First-principles data

crystal; space group; case; lab value; method; result
Li2BaSnTe4; I-42m; -; -; HSE06; ΔHf -1.1 eV per atom
Ag2HgGeSe3S; Cm; -; -; r2SCANh; volume per atom 26 A^3/atom
Ti2AlSi3; Amm2; -; -; r2SCAN; ΔHf -0.6 eV per atom
Sc4P3S; Cmmm; -; -; r2SCAN; "r2SCAN resistivity of a square wire of width 8 nm at room temperature, including any spin-orbit correction 29.0 μΩ-cm; electron Drude lifetime τD at room temperature from r2SCAN, with spin–orbit correction if any 21.3 fs; r2SCAN Ziman electron-phonon resistivity at 77 K, SOC-corrected where applicable 1.04 μΩ-cm; unscreened plasma frequency (r2SCAN, spin-orbit corrected where applicable) 4.10 eV; temperature coefficient of the phonon-limited resistivity at room temperature (r2SCAN, with any spin-orbit correction) 0.413 % per K; maximum-to-minimum directional resistivity ratio 1.02"
AgZn2InTe4; I-42m; -; -; AMSET without the carriers' screening of phonons (r2SCAN's bands fitted to HSE06's, with spin-orbit coupling); "AMSET-calculated hole mobility μh at 600 K 40 cm²/Vs; (S²σ)_max for hole doping (AMSET, T = 600 K) 14.6 μW/(cm K²); Seebeck coefficient calculated with AMSET at 600 K and a hole concentration of 10¹⁹ cm⁻³ 357 μV/K; figure of merit zT at 600 K and optimal hole doping, using an assumed value of κl 0.59; second-best-axis μp at 600 K computed with AMSET 40 cm²/Vs; hole POP scattering rate at 600 K (undoped crystal) 74.8 per ps"
hafnium zirconium carbide (Hf₂Zr₂C₃); C2/c, no. 15; (241̄) surface; -; r2SCAN; electron work function 3.4 eV
barium lanthanum oxide (BaLaO); P4/nmm, no. 129; compare: mixture; -; RPBE; "volume calculated with the RPBE functional 40.43 A^3/atom; ΔEf (RPBE) -1.769 eV per atom; largest magnetic moment on any atom in GGA-RPBE 0.18 Bohr magnetons"
intermetallic Fe₃Co₄Ga; P4/mmm, no. 123; -; -; r2SCAN; ΔHf -0.2 eV per atom
LiSrSb; Pnma; -; -; r2SCAN; ΔHf -1.1 eV per atom
cesium zinc phosphide (Cs₄ZnP₂); R3̄m, no. 166; -; -; perturbation theory (r2SCAN+U); optical dielectric constant (AMSET input) 4.6
intermetallic RhAl₅; I4/mcm, no. 140; -; -; r2SCAN; ΔHf -0.5 eV per atom
intermetallic PtCu₃; Pm3̄m, no. 221; -; formation enthalpy = -43.2 kJ/mol; r2SCAN; ΔHf -0.2 eV per atom